DFT results

crystal, symmetry, case, functional, result, measured
Bi3Se4, R-3m, -, vdW-DF3-opt2, formation energy -0.31 eV atom⁻¹, "formation enthalpy -204.5 kJ/mol (powder, 298 K, EMF of concentration cells)"
CoFe3Rh8O16, Cm, -, r2SCAN+U, calculated density 6.93 g/cm3, -
Sc8Sb2TeSeI8, P2/m, -, r2SCAN meta-GGA, volume per atom 31.0 A^3/atom, -
LiPd2Al4, R-3m, pH: 7, "a Pourbaix diagram (r2SCAN, with tabulated energies of ions and oxides)", "aqueous decomposition free energy ΔG_pbx at 1.23 V and pH 7 4.92 eV atom⁻¹; fraction of atoms, not counting oxygen and hydrogen, that pass into solution or the gas phase at pH 7 and a potential of 1.23 V 14 %; volume of oxygen-bearing solid decomposition products relative to the original volume at 1.23 V and pH 7 2.2", -
Mo5C2, C2/c, -, r2SCAN meta-GGA, calculated density 9.23 g/cm3; energy above the lowest-energy combination of other phases 51 meV per atom; cohesive energy (E_coh) 6.26 eV atom⁻¹; electronic DOS g(EF) 0.60 per eV per atom, -
LaTe, P63/mmc, spin-orbit: if heavy, "the Boltzmann equation for a metal (on r2SCAN's electron-phonon coupling, with PBEsol's spin-orbit correction)", "phonon contribution to the electrical resistivity at 300 K at the r2SCAN level, with any spin-orbit coupling (SOC) correction included 41.68 micro-ohm cm; electrical resistivity due to phonon scattering at 300 K along the least resistive direction 26.32 micro-ohm cm; ratio of the largest to the smallest principal resistivity 2.24; r2SCAN electron mean free path at 300 K, including any spin-orbit correction 6.6 nm; Drude relaxation time at 300 K (r2SCAN, with any spin-orbit correction) 13.1 fs; r2SCAN square-wire resistivity ρ (w = 8 nm, T = 300 K, any SOC correction included) 36.4 micro-ohm cm", -
ε-Ti2N, P42/mnm, spin-orbit: if heavy, r2SCAN meta-GGA, "electrical resistivity due to phonon scattering at 300 K in the direction of highest conductivity (r²SCAN plus any spin-orbit coupling correction) 12.91 micro-ohm cm; maximum-to-minimum directional resistivity ratio from r2SCAN with any spin-orbit coupling correction 2.90; electrical resistivity due to phonon scattering at 77 K in the Ziman approximation, using r2SCAN with any correction for spin-orbit interaction 1.46 micro-ohm cm; relative increase in electron-phonon resistivity with temperature at 300 K in r²SCAN (spin-orbit correction included, if any) 0.451 % per K; Drude relaxation time at 300 K (r2SCAN, with any spin-orbit correction) 13.7 fs; plasma energy ħω_p calculated with r2SCAN, including any SOC shift 3.95 eV", -
ZnBe4Te5, I-4, temperature: 300, r2SCAN+rVV10, r2SCAN BTE lattice thermal conductivity along c at 300 K 22.94 W/(m·K), -
Na2Ga2SiP4, P-42_1m, -, r2SCAN meta-GGA, volume per atom 19.8 A^3/atom, -
Fe2IrAg4Au5(103) surface, P4/mmm, -, r2SCAN meta-GGA, E_surf 1.35 J/m^2, -
BaMgNi2O6, R-3, -, HSE06 hybrid DFT, calculated Eg (direct) 3.25 eV, -
CaIn4Te3, I4/mcm, -, HSE06 hybrid DFT, volume per atom 30.8 A^3/atom, -
Sc2Ti5Ge2N10(0001) surface, P-3m1, -, r2SCAN+rVV10, E_surf 0.25 J/m^2, -
VNiAs, Pnma, -, r2SCAN meta-GGA, "CIELAB chroma 1; L* colour parameter 76; red–green coordinate a* 0.00; colour coordinate b* 1; minimum principal-axis plasma energy ħω_p,min 0.60 eV; intermediate principal plasma energy normalized to the largest 0.88", -
MgZnP4, P4_1, -, HSEsol, static relative permittivity 9.0, -
Cu6Al2Si, Immm, -, "r2SCAN, from the Fermi surface", average plasma frequency ωp 6.03 eV, -
YCu2Zn(0001) surface, P6_3/mmc, -, r2SCAN meta-GGA, E_surf 1.25 J/m^2, -
ScNb3O8, P-4m2, -, r2SCAN meta-GGA, width of the transparency window above the lowest plasmon 1.89 eV; bandwidth of hyperbolic dispersion 0.89 eV; CIELAB chroma 9; L* colour parameter 45; red–green coordinate a* -3; colour coordinate b* -9, -
Ti4N3Cl2, P-3m1, spin-orbit: if heavy, anisotropic Eliashberg theory in r2SCAN, "Tc (anisotropic Eliashberg, r2SCAN, any SOC correction included) 4.9 K", -
Na2Pt2Ge, C2/c, -, r2SCAN meta-GGA, "bandwidth of hyperbolic dispersion 0.00 eV; CIELAB chroma 4; L* colour parameter 74; red–green coordinate a* -3; colour coordinate b* 3; minimum principal-axis plasma energy ħω_p,min 2.07 eV", -
PbLaBi3Nb2O11Te, P2_1/m, -, "Meep, on r2SCAN", extinction ratio of the wire-grid polariser at a wavelength of 248 nm 37.9 dB; optical transmission through the wire-grid polarizer (WGP) at 248 nm 44 %, -
AuScS2, R-3m, "temperature: 600, bands: hse06, carriers: holes, doping: 19", strained cells' stresses (r2SCAN), P-wave modulus M as provided to AMSET 96 GPa, -
La4TiNb4O15, R-3c, "wavelength: 633, thickness: 10", r2SCAN meta-GGA, "volume-normalized absorption cross-section of a small spherical particle in water, averaged over λ = 400–700 nm 18.5 μm² per μm³; volume-normalized absorption cross-section of a small spherical particle in water, averaged over λ = 700–1350 nm 25.6 μm² per μm³; average interband ε2 from 800 to 2500 nm 11.4", -
Se8S, C2, "temperature: 600, bands: hse06, carriers: holes, doping: 19", perturbation theory (r2SCAN), clamped-ion permittivity ε∞ used for AMSET transport calculations 7.6, -